zinc-blende HgSe in F-43m by revPBE+D3(BJ) → volume per atom 29.2 Å³ per atom; vs measured: volume 28.15 Å³/atom (diffraction)
Ba2ZrTaO6 in P4/mmm, +1% uniaxial strain along [100] by DFT-PBEsol → volume per atom 14.1 Å³ per atom